Task: estimate the HSE06 result for the (10-11) surface of CaSnO3 (R-3) (4.5 Å film).
Answer: E_vac − E_VBM 5.50 eV
When CaSnO3 (Pnma) is measured, the ionisation energy is 8.207 eV (film, 17 nm, in situ UPS).

Q: What does HSE06 give for a sheet of Pd2GeO6?
A: The E_vac − E_VBM is 9.31 eV.

Q: What does rSCAN give for the (100) surface of AlInO3 (Pnma, no. 62) (10.5 Å thick film)?
A: The E_vac − E_VBM is 7.04 eV.

Task: estimate the PBEsol result for the (10-11) surface of Bi2BaO6 (P-31m, no. 162) (11.1 Å thick film).
Answer: E_vac − E_VBM 6.81 eV